| Formula | Symmetry | System | Method | Remark | Result | experiment |
|---|---|---|---|---|---|---|
| Ni₂SrSi₂ | I4/mmm | neutral strontium vacancy, 25-atom supercell | r2SCAN | - | electronic density of states near the Fermi level (within about 0.4 eV) 0.564 states/eV per atom | - |
| NaGeP | P63mc | (11-20) surface, 7.2 Å film | PBEsol | - | ionization potential 3.71 eV | - |
| GeSi3C | R-3m | - | PBEsol | - | electronic density of states near the Fermi level (within about 0.2 eV) 0.073 states/eV per atom; modulus of rigidity (Hill average) 63.97 GPa; Young's modulus (Voigt–Reuss–Hill average) 157.5 GPa; C11 171.6 GPa; C12 44.88 GPa; C13 51.06 GPa | - |
| Bi₂FeZr₃Hf₃ | P31m | sodium dopant on a zirconium site, substituted fraction x = 1/9 | r2SCAN | - | substitution energy E_sub 1.17 eV | - |
| NiMnCo₆Fe₈ | Fmmm | - | r2SCAN | - | calculated VBM–CBM gap 0.00 eV | - |
| Zr3Ni4Si4 | Immm | neutral Zr vacancy (12-fold site), 33-atom cell | r2SCAN | - | average displacement of first-nearest-neighbor atoms away from the defect site -0.043 Å; max. displacement of host atoms 0.150 Å | - |
| RhLaSb₂ | C2/m | neutral antimony self-interstitial, 32-atom simulation cell, with respect to the elemental phases | PBEsol | - | defect formation energy 1.85 eV | - |
| Pd₆La₂B | R3̄m | (0001) facet, t_film = 10.3 Å | HSEsol | - | electronic density of states near the Fermi level (within about 0.2 eV) 0.264 states/eV per atom | - |
| UIr3 | Pm-3m | (111) surface, 9.2 Å film | r2SCAN | - | mean nearest-neighbour distance 2.756 Å; film thickness measured between the outermost atomic centers 7.219 Å; smallest interatomic separation 2.703 Å | - |
| CrWB | Immm | - | PET-OMat-S (machine-learned potential) | - | heat of formation -0.31 eV per atom | - |
| ZrSSe | Pmn2₁ | 2D form, layer count 3 | r2SCAN+D3(BJ) | doubtful | E_vac − E_CBM 5.20 eV | - |
| SnZrTe₄ | Imma | (110) facet, t_film = 5.6 Å | HSEsol | - | calculated VBM–CBM gap 0.00 eV | - |
| Cr₂GaRbO₈ | C2/m | potassium dopant on a rubidium site, substituted fraction x = 1/4 | r2SCAN+rVV10 | doubtful: it includes the strain energy of another functional's geometry | substitution energy E_sub 0.11 eV | - |
| ZnCdSSe | P3m1 | - | r2SCAN | - | calculated width of the largest electronic gap close to EF 1.210 eV; calculated energy gap between occupied and unoccupied states 1.210 eV | Cd0.5Zn0.5S0.5Se0.5 (wurtzite, P63mc): band gap = 2.43 eV (film, 300 K, optical transmission) |
| RhMnBaP₂ | I4̄m2 | - | PBEsol | - | calculated VBM–CBM gap 0.00 eV | - |
| potassium lead tribromide (KPbBr₃) | Cmcm | - | PBEsol | - | harmonic average of the effective mass of holes over crystal directions 0.707 m_e; modulus of rigidity (Hill average) 6.52 GPa; Young's modulus (Voigt–Reuss–Hill average) 17.55 GPa; Poisson's ratio (Hill) 0.346; polycrystalline longitudinal sound velocity 2.411 km s⁻¹; polycrystalline shear wave velocity 1.171 km s⁻¹ | - |
| NbNiTe5 | Cmcm | sheet, 2 layers | HSEsol | doubtful | electronic density of states near the Fermi level (within about 0.2 eV) 0.197 states/eV per atom | - |
| chalcopyrite cadmium silicon diarsenide | I4̄2d | hafnium dopant on a cadmium site, substituted fraction x = 1/10 | HSE06 | - | calculated width of the largest electronic gap close to EF 0.910 eV; calculated energy gap between occupied and unoccupied states 0.261 eV; cell spin magnetic moment 2 μ_B; largest atomic spin magnetic moment 0.718 μ_B | undoped CdSiAs2 (I-42d): band gap = 1.6 eV |
| Ti4MoAl3 | Cm | - | r2SCAN+SOC | - | electronic density of states near the Fermi level (within about 0.4 eV) 0.774 states/eV per atom | - |
| AlGa₂Zr₆ | P6̄2m | (101̄0) facet, t_film = 19.5 Å | r2SCAN+SOC | - | electronic density of states near the Fermi level (within about 0.2 eV) 1.250 states/eV per atom | - |
| In₃Mg₄ | P6₃/m | (0001) facet, t_film = 7.9 Å | LDA | doubtful: it includes the strain energy of another functional's geometry | surface formation energy 0.60 J/m^2 | - |
| Zn₅CuIr₂ | I4/mmm | neutral zinc vacancy (next to 4 Ir and 8 Zn), 32-atom simulation cell, with respect to the elemental phases | r2SCAN | - | defect formation energy 0.94 eV | - |
| IrZr₂P | P2₁/m | (001) facet, t_film = 21.2 Å | r2SCAN+SOC | - | WF 2.29 eV | - |
| wolframite InTaO4 | P2/c | Ir substituting for Ta, 1 in 4 | PET-OMat-S+D3(BJ) (machine-learned potential) | - | substitution energy E_sub 8.73 eV | - |